Simulation summary

When MgCuIn [F-43m] is calculated with optPBE-vdW (remark: without LO-TO splitting), the highest zone-center phonon frequency is 208 cm⁻¹.

We ran r2SCAN meta-GGA on Ba4O3 [P-43m] ((111) biaxial strain, ε = +1.2%) (remark: without LO-TO splitting) and found that its highest zone-center phonon frequency is 323 cm⁻¹.

When OsThH6 [R-3m] is calculated with r2SCAN meta-GGA (remark: without LO-TO splitting), the highest zone-center phonon frequency is 2121 cm⁻¹.

When InSc3N4 [Cmmm] is calculated with r2SCAN meta-GGA (remark: without LO-TO splitting), the highest zone-center phonon frequency is 632 cm⁻¹.

When SnHgSTe [C2/m] (lattice parameters set to PbSnSTe values) is calculated with r2SCAN meta-GGA (remark: without LO-TO splitting), the highest zone-center phonon frequency is 179 cm⁻¹.

When ScSbO4 [Cmmm] is calculated with PET-OMAD-S (machine-learned potential) (remark: without LO-TO splitting), the highest zone-center phonon frequency is 735 cm⁻¹.

We ran BEEF-vdW on Ga2Ni3Ba [P6/mmm] (remark: without LO-TO splitting) and found that its highest zone-center phonon frequency is 235 cm⁻¹.

When SrBaF2 [R-3m] (+3% (0001) biaxial strain, out-of-plane dimension fixed) is calculated with HSE12s (remark: without LO-TO splitting), the highest zone-center phonon frequency is 270 cm⁻¹.

We ran MACE-MPA-0 (machine-learned potential) on Ru4Sr2Ge2AsP [Amm2] (+2% (100) biaxial strain, out-of-plane dimension fixed) (remark: without LO-TO splitting) and found that its highest zone-center phonon frequency is 338 cm⁻¹.

We ran MACE-MPA-0 (machine-learned potential) on CdCa2O3 [Immm] (remark: without LO-TO splitting) and found that its highest zone-center phonon frequency is 394 cm⁻¹.

We ran DFT (PBEsol) on Sc2SeS [R3m] (remark: without LO-TO splitting) and found that its highest zone-center phonon frequency is 358 cm⁻¹.

When HfSi2 [P6222] (lattice parameters set to VSi2 values) is calculated with MACE-MPA-0 (machine-learned potential) (remark: without LO-TO splitting), the highest zone-center phonon frequency is 481 cm⁻¹.

When Ga3NPSb [P3m1] (at 8 gigapascals) is calculated with HSE06 hybrid DFT (remark: without LO-TO splitting), the highest zone-center phonon frequency is 623 cm⁻¹.

We ran MACE-MPA-0 (machine-learned potential) on CdZn3SSe3 [P3m1] (remark: without LO-TO splitting) and found that its highest zone-center phonon frequency is 294 cm⁻¹.

We ran r2SCAN meta-GGA on delafossite InCuO2 [R-3m] (-0.5% [0001] uniaxial strain) (remark: without LO-TO splitting) and found that its highest zone-center phonon frequency is 675 cm⁻¹. Experiment gives unstrained InCuO2 (3-layer polytype, R-3m) a highest zone-centre phonon of 678 cm⁻¹ (powder, Raman).

We ran DFT (PBEsol) on La2AsSb [P4/mmm] (remark: without LO-TO splitting) and found that its highest zone-center phonon frequency is 158 cm⁻¹.

When GaAuZr2 [P4/mmm] is calculated with DFT (PBEsol) (remark: without LO-TO splitting), the highest zone-center phonon frequency is 210 cm⁻¹.

When SnPb2MgS4 [C2/m] (at 3 gigapascals) is calculated with DFT (PBEsol) (remark: without LO-TO splitting), the highest zone-center phonon frequency is 256 cm⁻¹.

We ran MACE-MPA-0 (machine-learned potential) on Y3CuS6 [P-1] (remark: without LO-TO splitting) and found that its highest zone-center phonon frequency is 339 cm⁻¹.

When Co2CaSi2 [I4/mmm] ((001) biaxial strain, ε = -2.4%) is calculated with PET-MAD-S 1.6 (machine-learned potential) (remark: without LO-TO splitting), the highest zone-center phonon frequency is 415 cm⁻¹.

When SiP [C2/m] (+3% uniaxial deformation along [010], cell otherwise fixed) is calculated with HSE06+D3(BJ) (remark: without LO-TO splitting), the highest zone-center phonon frequency is 566 cm⁻¹. Measurements on unstrained SiP (Cmc21) find a highest zone-centre phonon of 554 cm⁻¹ (polarised Raman).

We ran MACE-MPA-0 (machine-learned potential) on ZnBaGe [P63/mmc] ((0001) biaxial strain, ε = +0.8%) (remark: without LO-TO splitting) and found that its highest zone-center phonon frequency is 152 cm⁻¹.

We ran r2SCAN meta-GGA on Mg2Zn3Te5 [I-4m2] (+1.5% uniaxial strain along [110]) (remark: without LO-TO splitting) and found that its highest zone-center phonon frequency is 301 cm⁻¹.

We ran MACE-MPA-0 (machine-learned potential) on IrMo3Ti4 [Pmmm] (remark: without LO-TO splitting) and found that its highest zone-center phonon frequency is 232 cm⁻¹.